AlBCO (space group P3m1, no. 156); rev-vdW-DF2 (remark: without LO-TO splitting); highest optical phonon frequency at Γ: 990 1/cm
TiVO4 (space group I-4m2); DFT (PBE) (remark: without LO-TO splitting); highest optical phonon frequency at Γ: 593 1/cm
COTi2 (space group R-3m, no. 166); DFT (PBEsol) (remark: without LO-TO splitting); highest optical phonon frequency at Γ: 699 1/cm
S6Sn2Ti (space group C2/m, no. 12); PET-MAD-S 1.6+D3(BJ) (machine-learned potential) (remark: without LO-TO splitting); highest optical phonon frequency at Γ: 367 1/cm
AgSe2Y (space group P3m1, no. 156); PET-OMAD-S+D3(BJ) (machine-learned potential) (remark: without LO-TO splitting); highest optical phonon frequency at Γ: 221 1/cm
chromium orthovanadate (CrVO4) (space group I41md, no. 109); SevenNet-0 (machine-learned potential) (remark: without LO-TO splitting); highest optical phonon frequency at Γ: 720 1/cm; vs experimental value: CrVO4 (Cmcm): highest zone-centre phonon = 930 cm⁻¹ (powder, Raman spectroscopy)
cadmium germanium nitride (CdGeN2) (space group P3m1, no. 156); DFT (PBEsol) (remark: without LO-TO splitting); highest optical phonon frequency at Γ: 822 1/cm
MgCdZn2Te4 (space group Cm); DFT (PBEsol) (remark: without LO-TO splitting); highest optical phonon frequency at Γ: 264 1/cm
CaHfSi2 (space group Amm2, no. 38); MACE-MPA-0 (machine-learned potential) (remark: without LO-TO splitting); highest optical phonon frequency at Γ: 348 1/cm
AsGa3PSb (space group Imm2, no. 44); DFT (PBE) (remark: without LO-TO splitting); highest optical phonon frequency at Γ: 319 1/cm
MnSb4 (space group C2/m, no. 12); PET-OMat-S (machine-learned potential) (remark: without LO-TO splitting); highest optical phonon frequency at Γ: 250 1/cm
ordered In0.6Al0.4P0.6As0.4 (space group R3m, no. 160); PET-MAD-S 1.6 (machine-learned potential) (remark: without LO-TO splitting); highest optical phonon frequency at Γ: 439 1/cm
ScInAl2N4 (space group R-3m); PET-MAD-S 1.6+D3(BJ) (machine-learned potential) (remark: without LO-TO splitting); highest optical phonon frequency at Γ: 757 1/cm
AlCaCuSb2 (space group P3m1, no. 156); DFT (PBEsol) (remark: without LO-TO splitting); highest optical phonon frequency at Γ: 314 1/cm
NbSbSe4 (space group P2/m, no. 10); PBE+D3(BJ) (remark: without LO-TO splitting); highest optical phonon frequency at Γ: 245 1/cm
Sn2GeSi (space group P3m1); DFT (PBE) (remark: without LO-TO splitting); highest optical phonon frequency at Γ: 314 1/cm
BiSb3Se2Te4 (space group Pm); MACE-MPA-0+D3(BJ) (machine-learned potential) (remark: without LO-TO splitting); highest optical phonon frequency at Γ: 179 1/cm
Ge4MoV (space group P21/m, no. 11); PET-OMat-S (machine-learned potential) (remark: without LO-TO splitting); highest optical phonon frequency at Γ: 306 1/cm
N3NbTi2 (space group I4/mmm, no. 139); PET-OMat-S (machine-learned potential) (remark: without LO-TO splitting); highest optical phonon frequency at Γ: 566 1/cm
ordered HfTa0.5Nb0.5C2 (space group P4/mmm, no. 123); DFT (PBE) (remark: without LO-TO splitting); highest optical phonon frequency at Γ: 657 1/cm
ordered NiGe0.5Si0.5 (space group Pmc21, no. 26); DFT (PBEsol) (remark: without LO-TO splitting); highest optical phonon frequency at Γ: 381 1/cm
AgInBi (space group Imm2); PET-OMat-S (machine-learned potential) (remark: without LO-TO splitting); highest optical phonon frequency at Γ: 105 1/cm
MnCoAlSi (space group F-43m); DFT (PBE) (remark: without LO-TO splitting); highest optical phonon frequency at Γ: 369 1/cm
ordered Sc0.5In0.5N (space group R-3m, no. 166); DFT (PBEsol) (remark: without LO-TO splitting); highest optical phonon frequency at Γ: 585 1/cm